Calculated properties

- MoSTe (P-3m1), neutral Mo-on-Te antisite, under +3% of biaxial strain in the (0001) plane (on the ordered crystal's own axes), 24-atom cell: rev-vdW-DF2 maximum site-projected spin moment 1.307 Bohr magnetons
- AsO<sub>4</sub>V (Cmcm): GGA-PBE maximum site-projected spin moment 1.782 Bohr magnetons
- CrNaS<sub>2</sub> (R-3m), under -3% of biaxial strain in the (0001) plane: r2SCAN+rVV10 maximum site-projected spin moment 2.990 Bohr magnetons; vs experiment: unstrained CrNaS2 (R-3m): ordered moment = 2.48 μB (for Cr, powder neutron diffraction)
- ordered MnS<sub>0.5</sub>Te<sub>0.5</sub>(11-20) slab (R3m), 4.2 Å film: GGA-PBEsol maximum site-projected spin moment 4.746 Bohr magnetons
- ramsdellite MnO2 (Pnma), (100) surface, 4.5 Å film: PBE+U (remark: not the ground state) maximum site-projected spin moment 3.186 Bohr magnetons
- GaSi11N16 (Pm): GGA-PBE (remark: doubtful: the moment doesn't fit the electron count, so bands are partly filled on this k-mesh) maximum site-projected spin moment 0.145 Bohr magnetons
- ilmenite NiO<sub>3</sub>Ti(0001) slab, 13.6 Å film: GGA-PBE (remark: not the ground state) maximum site-projected spin moment 1.517 Bohr magnetons
- CdCr<sub>2</sub>S<sub>4</sub> thiospinel: GGA-PBE maximum site-projected spin moment 2.860 Bohr magnetons; vs experiment: ordered moment = 3 μB (normal cubic spinel, single crystal, for Cr, 2 K, SQUID magnetometry)
- CoFe (Pm-3m): LDA maximum site-projected spin moment 2.609 Bohr magnetons; vs experiment: ordered moment = 2.9 μB (for Fe)
- BiRuAl2O6 (R3): GGA-PBEsol maximum site-projected spin moment 0.746 Bohr magnetons
- GeCu2O4 (Fddd): PBE+D3(BJ)+U maximum site-projected spin moment 0.676 Bohr magnetons; vs experiment: GeCu2O4 (I41/amd): ordered moment = 0.89 μB (for Cu, 2 K, neutron powder diffraction)
- CaMnO<sub>3</sub>(100) slab (Pnma), 10.6 Å film: LDA (remark: not the ground state) maximum site-projected spin moment 2.600 Bohr magnetons
- EuTe (Fm-3m), (001) surface, 15.9 Å film: GGA-PBE maximum site-projected spin moment 7.037 Bohr magnetons
- Fe<sub>3</sub>InO<sub>6</sub> (R3): GGA-PBEsol maximum site-projected spin moment 3.751 Bohr magnetons
- Al<sub>3</sub>O<sub>6</sub>V (R3): GGA-PBE maximum site-projected spin moment 1.826 Bohr magnetons
- NiO<sub>3</sub>P (C2/m), nanosheet, 1 layer: HSEsol (remark: not the ground state) maximum site-projected spin moment 1.713 Bohr magnetons
- AlV<sub>3</sub> (Pm-3n): GGA-PBE maximum site-projected spin moment 0.182 Bohr magnetons
- Cl<sub>3</sub>CoCs (P6<sub>3</sub>/mmc): GGA-PBE maximum site-projected spin moment 2.479 Bohr magnetons; vs experiment: ordered moment = 3.11 μB (for Co, extrapolated to 0 K, by neutron diffraction, on a single crystal)
- rhombohedral Cl<sub>3</sub>Cr, nanosheet, 2 layers: LAK maximum site-projected spin moment 2.946 Bohr magnetons
- MnBi2S2Te2 (R3m): rev-vdW-DF2 maximum site-projected spin moment 4.186 Bohr magnetons
- CrO<sub>3</sub>Y(001) slab (Pnma), 5.2 Å film: LDA (remark: not the ground state) maximum site-projected spin moment 2.877 Bohr magnetons
- fluorite O<sub>2</sub>Zr, neutral H in an interstitial position (H<sub>i</sub>), 24-atom cell: GGA-PBE (remark: doubtful) maximum site-projected spin moment 0.309 Bohr magnetons
- Ba<sub>2</sub>GeO<sub>6</sub>Re (P-3m1): rSCAN maximum site-projected spin moment 2.391 Bohr magnetons
- perovskite F<sub>3</sub>KNi: r2SCAN0 maximum site-projected spin moment 1.848 Bohr magnetons; vs experiment: ordered moment = 2.2 μB (cubic, for Ni, 4.2 K)
- rhombohedral BiFeO<sub>3</sub> (R3c): GGA-PBE maximum site-projected spin moment 3.701 Bohr magnetons; vs experiment: ordered moment = 3.9 μB (for Fe, give or take 0.2, including the spin that spreads onto neighbouring oxygen, at 5 K, by inelastic neutron scattering, on a single crystal)
- HfSiC2 (R3m), Y substituting for Hf, under +2.25% of biaxial strain in the (0001) plane (on the ordered crystal's own axes), 1 in 7: GGA-PBE maximum site-projected spin moment 0.316 Bohr magnetons
- SeV (P6<sub>3</sub>/mmc): HSE03 (remark: not the ground state) maximum site-projected spin moment 2.597 Bohr magnetons
- O<sub>6</sub>TiY<sub>3</sub> (R3): GGA-PBEsol maximum site-projected spin moment 0.740 Bohr magnetons
- S<sub>2</sub>Sn (I4<sub>1</sub>/amd), substitutional N impurity at the S site (N<sub>S</sub>), 1 in 16: r²SCAN (remark: doubtful) maximum site-projected spin moment 0.604 Bohr magnetons
- CrO<sub>4</sub>Ta(110) slab (I4<sub>1</sub>md), 7.0 Å film: HSE maximum site-projected spin moment 2.444 Bohr magnetons
- thortveitite-type Mn<sub>2</sub>O<sub>7</sub>V<sub>2</sub>: GGA-PBEsol maximum site-projected spin moment 4.554 Bohr magnetons; vs experiment: Mn2O7V2 (alpha, triclinic, P-1): ordered moment = 5.19 μB (single crystal, for Mn, 4 K, single-crystal neutron diffraction refinement)
- Cs<sub>2</sub>MnS<sub>2</sub> (Ibam): GGA-PBEsol maximum site-projected spin moment 4.155 Bohr magnetons